Simulation summary

In the lab, S2W (P63/mmc) shows a Young's modulus of 302.4 GPa (monolayer). With GFN1-xTB (tight binding), we obtain for 3R-S2W a shear modulus (VRH average) of 38.60 GPa, a modulus of elasticity (Hill average) of 95.93 GPa, an elastic tensor component C11 of 207.2 GPa, an elastic tensor component C12 of 39.98 GPa and an elastic tensor component C13 of 15.34 GPa. In the lab, unstrained MnSi (B20, P213) shows an ordered moment of 0.4 μB (for Mn, approximate, low-temperature helical phase). Calculations on B20 MnSi [P2_13] ((001) biaxial strain, ε = +1%) with TPSS yield an electronic DOS in a window of about ±0.2 eV centered on the Fermi energy of 0.524 states/eV per atom, a spin polarization P close to the Fermi level of -67.35 % and a largest on-site spin moment of 1.040 μ_B. With rev-vdW-DF2, we obtain for MoWO4 [P-6m2] a ΔEf of -2.07 eV atom⁻¹. With r2SCAN, we obtain for O8PbRu3 [C2/m] (uniaxial ε_[001] = -3%, ε⊥ = 0) an electronic DOS in a window of about ±0.4 eV centered on the Fermi energy of 0.522 states/eV per atom. When F3MgNa (Pnma) is measured, the formation enthalpy is -1716 kJ/mol, or -3.557 eV/atom (298 K). Calculations on F3MgNa [Pm-3m] with PBE yield a ΔEf of -3.13 eV atom⁻¹. Calculations on O2SnZn [P4mm] (under 4 GPa pressure) with PBE+D3 yield a cell volume per atom of 14.3 Å^3/atom. With r2SCAN, we obtain for Al2Co [P-3m1] (ferromagnetic configuration) a calculated Eg of 0.00 eV. With PBEsol, we obtain for a two-dimensional crystal of Ba3O4Sn (uniaxial Δa/a0 = +1%, with a the shortest lattice vector) a strain energy of 0.227 meV atom⁻¹ and a σ2D (uniaxial, tensile positive) of 0.260 N/m. Calculations on IrCo2RuSi4 [Pm] with MACE-MPA-0 (machine-learned potential) yield a frequency of the lowest Γ-point optical mode (negative values denote imaginary frequencies) of 104.7 cm-1. With WC, we obtain for Na6PBi [P-6m2] a cell volume per atom of 27.3 Å^3/atom. With PBE, we obtain for tetragonal MgO6Sr2W (under 20 GPa pressure) an average electronic part of the relative permittivity of 4.450, an orientationally averaged refractive index in the long-wavelength limit of 2.110 and a Δn (ne − no) of 0.019. With PBE, we obtain for Lu3PbS4 [Pm-3m] a Hill-averaged Poisson ratio of 0.302, a polycrystalline longitudinal sound velocity of 3.970 km s⁻¹, a polycrystalline transverse sound velocity of 2.113 km s⁻¹ and a Debye temperature (elastic) of 253.1 K. With r²SCAN+rVV10, we obtain for AgAu2In2 [P3m1] (under 2 GPa pressure) (remark: doubtful) an electronic DOS in a window of about ±0.2 eV centered on the Fermi energy of 0.331 states/eV per atom. With PBE, we obtain for AlGaN3Sc [P3m1] a cell volume per atom of 9.9 Å^3/atom. Calculations on a two-dimensional crystal of GeSe with PBEsol yield a CBM depth below vacuum of 3.48 eV. With PBE, we obtain for C14GeSn [P-4m2] (under 16 GPa pressure) a calculated Eg of 1.69 eV. With PET-MAD-S 1.6 (machine-learned potential), we obtain for Al2CS [R-3m] a frequency of the lowest Γ-point optical mode (negative values denote imaginary frequencies) of 106.9 cm-1. Calculations on BaPbZr2O6 [P4/mmm] with PBE (remark: doubtful) yield a hole eff. mass (directional harmonic avg.) of 1.622 m_e. Calculations on HfZrO4 [P21212] with LAK yield a calculated Eg of 5.05 eV. With LDA, we obtain for CuPt-ordered InGaP2 [R3m] (+1% biaxial strain in the (0001) plane) a frequency of the lowest Γ-point optical mode (negative values denote imaginary frequencies) of 63.33 cm-1. With PET-OMat-S (machine-learned potential), we obtain for In3GaAl2N6 [P3m1] (P3m1 order with 0% unlike pairs) an E_rel (reference: P3m1 ordering, 25% unlike pairs) of -2.604 meV atom⁻¹. With MS2, we obtain for BiKO6Zr2 [P4/mmm] a calculated Eg of 2.18 eV. With LDA, we obtain for Cr2MoN4Zr [P3m1] (P3m1 ordering, 12% unlike pairs) (remark: not the ground state) an electronic DOS in a window of about ±0.4 eV centered on the Fermi energy of 0.582 states/eV per atom and a largest on-site spin moment of 0.000 μ_B. Measurements on CuO3Ta (R-3c) find a band gap of 2.23 eV (powder, diffuse reflectance). With PBEsol, we obtain for CuO3Ta [R-3c] a calculated Eg of 0.75 eV. In experiments on unstrained O4TiZr (zirconium titanate, Zr/Ti disordered, Pbcn), the highest zone-centre phonon is 790 cm⁻¹ (powder, Raman spectroscopy). With rigid-ion Morse (force field), we obtain for O4TiZr [Cmmm] (applied [100]–[010] shear of +3%) (remark: without LO-TO splitting) a top zone-centre optical mode of 910 cm-1. With RPBE, we obtain for a two-dimensional crystal of TaTe4W (remark: doubtful: it includes the strain energy of another functional's geometry) a ΔEf of -0.16 eV atom⁻¹. Experiment gives NbTe4 (P4/mcc) a volume of 27.67 Å³/atom (diffraction). With MACE-MPA-0 (machine-learned potential), we obtain for NbTe4 [P4/mcc] a cell volume per atom of 29.5 Å^3/atom. With Stillinger-Weber (force field), we obtain for a two-dimensional crystal of MoS4W (+2% in-plane uniaxial strain perpendicular to the shortest lattice vector, other dimensions fixed) a strain energy of 4.007 meV atom⁻¹ and a σ2D (uniaxial, tensile positive) of 2.231 N/m. Calculations on Cd2Se3Zn [I-4m2] (biaxially strained by +3% in the (001) plane, cell otherwise fixed) with r2SCAN yield a hole eff. mass (directional harmonic avg.) of 0.249 m_e, a strain energy of 15.54 meV atom⁻¹ and a mean in-plane stress σ∥ (positive = tensile) of 3.113 GPa. With PBE+D3(BJ), we obtain for Br6IrRu [P-31m] a unit cell dimension a of 6.470 Å, a length of lattice vector c of 5.862 Å, a calculated density of 6.038 g/cm³ and an avg. NN distance rNN of 2.504 Å. With PBE, we obtain for Al2Ni [Immm] a calculated Eg of 0.00 eV. With PBEsol, we obtain for O6PbTa2 [Pnma] (remark: doubtful) a hole eff. mass (directional harmonic avg.) of 0.938 m_e.